Calculated properties

When TaNO (C2/m) is measured, a = 12.931, b = 3.874, c = 6.698 Å (powder X-ray diffraction, on the paper's own axes). We ran r²SCAN on gamma-TaNO (under biaxial strain of -1.2% in the (100) plane) and found that its unit-cell parameter a is 13.17 Å, its lattice parameter b is 3.811 Å, its cell length c is 6.641 Å, its density ρ is 8.783 g/cm^3, its average nearest-neighbour interatomic distance is 1.935 Å and its minimum distance from N to its nearest neighbors is 1.917 Å.

Experiment gives unstrained MgGeP2 (sphalerite, F-43m) a density of 2.92 g/cm³ (298 K, X-ray). We ran r²SCAN on chalcopyrite magnesium germanium phosphide (+2.4% [001] uniaxial strain) and found that its unit-cell parameter a is 5.717 Å, its cell length c is 10.87 Å, its density ρ is 2.970 g/cm^3, its average nearest-neighbour interatomic distance is 2.390 Å, its minimum distance from Mg to its nearest neighbors is 2.539 Å and its maximum distance from Mg to its first-shell neighbors is 2.539 Å.

When ordered Hf$_{0.75}$Ti$_{0.25}$N [Cmmm, no. 65] is calculated with r²SCAN, the unit-cell parameter a is 6.302 Å, the lattice parameter b is 8.930 Å, the cell length c is 3.167 Å, the density ρ is 11.91 g/cm^3 and the average nearest-neighbour interatomic distance is 2.226 Å.

As measured, unstrained VNi3 (D022, I4/mmm) has a = 3.542, c = 7.173 Å. When D022 VNi$_{3}$ [I4/mmm, no. 139] (+0.8% [001] uniaxial strain) is calculated with r²SCAN, the unit-cell parameter a is 3.480 Å, the cell length c is 7.187 Å, the density ρ is 8.661 g/cm^3, the average nearest-neighbour interatomic distance is 2.461 Å, the minimum distance from Ni to its nearest neighbors is 2.461 Å and the maximum distance from Ni to its first-shell neighbors is 2.501 Å.

We ran GGA-PBEsol on CuCrO$_{2}$ (cuprous chromite) [Cmcm, no. 63] (-1.5% [100] uniaxial strain) and found that its unit-cell parameter a is 2.914 Å, its lattice parameter b is 4.935 Å, its cell length c is 11.54 Å, its density ρ is 5.908 g/cm^3, its average nearest-neighbour interatomic distance is 1.868 Å and its minimum distance from Cu to its nearest neighbors is 1.837 Å.

We ran r²SCAN on NiAgIn$_{4}$ [P4/mmm, no. 123] (under 6 GPa pressure) and found that its unit-cell parameter a is 4.323 Å, its cell length c is 6.484 Å, its density ρ is 8.575 g/cm^3, its average nearest-neighbour interatomic distance is 2.650 Å, its minimum distance from Ni to its nearest neighbors is 2.623 Å and its maximum distance from Ni to its first-shell neighbors is 2.623 Å.

We ran r²SCAN on CaAg2In [Fm-3m] (at 1.5 GPa) and found that its unit-cell parameter a is 6.950 Å, its density ρ is 7.333 g/cm^3, its average nearest-neighbour interatomic distance is 3.009 Å, its minimum distance from Ag to its nearest neighbors is 3.009 Å, its maximum distance from Ag to its first-shell neighbors is 3.009 Å and its volumetric change is -2.251 %.

When Ag$_{3}$Ga$_{2}$ [P$\bar{3}$m1, no. 164] is calculated with GGA-PBEsol, the unit-cell parameter a is 4.353 Å, the cell length c is 5.396 Å, the density ρ is 8.682 g/cm^3 and the average nearest-neighbour interatomic distance is 2.622 Å.

We ran r²SCAN on Y2Ti2GeSi [P4mm] and found that its unit-cell parameter a is 4.051 Å, its cell length c is 7.603 Å, its density ρ is 4.981 g/cm^3 and its average nearest-neighbour interatomic distance is 2.795 Å.

Experimentally, unstrained LaRhP (I41md) has a = 4.185 Å. When LaRhP [I4$_{1}$md, no. 109] (-2.4% [110] uniaxial strain) is calculated with r²SCAN, the unit-cell parameter a is 4.110 Å, the cell length c is 14.49 Å, the density ρ is 7.407 g/cm^3, the average nearest-neighbour interatomic distance is 2.620 Å, the minimum distance from P to its nearest neighbors is 2.387 Å and the maximum distance from P to its first-shell neighbors is 2.408 Å.

As measured, CrTe (P63/mmc) has a = 3.99, c = 6.22 Å (NiAs type). When NiAs-type chromium monotelluride is calculated with r²SCAN, the unit-cell parameter a is 4.126 Å, the cell length c is 6.439 Å, the density ρ is 6.282 g/cm^3 and the average nearest-neighbour interatomic distance is 2.875 Å.

We ran r²SCAN on Sc$_{2}$Cu$_{3}$Ga [R$\bar{3}$m, no. 166] and found that its unit-cell parameter a is 5.076 Å, its cell length c is 12.31 Å, its density ρ is 6.354 g/cm^3 and its average nearest-neighbour interatomic distance is 2.664 Å.

When ordered BeSiP$_{1.5}$Sb$_{0.5}$ [C2, no. 5] is calculated with r²SCAN, the unit-cell parameter a is 11.74 Å, the lattice parameter b is 5.286 Å, the cell length c is 5.296 Å, the density ρ is 3.256 g/cm^3, the average nearest-neighbour interatomic distance is 2.229 Å and the β (conventional cell) is 116.3 °.

We ran HSE on ordered PbS$_{0.25}$Se$_{0.5}$Te$_{0.25}$ [R3m, no. 160] (under 1.5 GPa pressure) and found that its unit-cell parameter a is 4.345 Å, its cell length c is 42.59 Å, its density ρ is 8.200 g/cm^3, its average nearest-neighbour interatomic distance is 3.046 Å, its minimum distance from S to its nearest neighbors is 2.984 Å and its maximum distance from S to its first-shell neighbors is 2.988 Å.

Experimentally, unstrained MgTe (wurtzite, P63mc) has a density of 3.85 g/cm³. When NiAs-type magnesium telluride (under biaxial strain of +1.5% in the (0001) plane) is calculated with r²SCAN, the unit-cell parameter a is 4.271 Å, the cell length c is 6.812 Å, the density ρ is 4.687 g/cm^3, the average nearest-neighbour interatomic distance is 2.997 Å, the minimum distance from Mg to its nearest neighbors is 2.997 Å and the maximum distance from Mg to its first-shell neighbors is 2.997 Å.

Measurements on GaAs (F-43m) find a = 5.654 Å (zincblende) and a density of 5.3169 g/cm³ (single crystal, 298 K). We ran r²SCAN on GaAs (gallium(III) arsenide) and found that its unit-cell parameter a is 5.667 Å, its density ρ is 5.279 g/cm^3, its average nearest-neighbour interatomic distance is 2.454 Å, its minimum distance from As to its nearest neighbors is 2.454 Å and its maximum distance from As to its first-shell neighbors is 2.454 Å.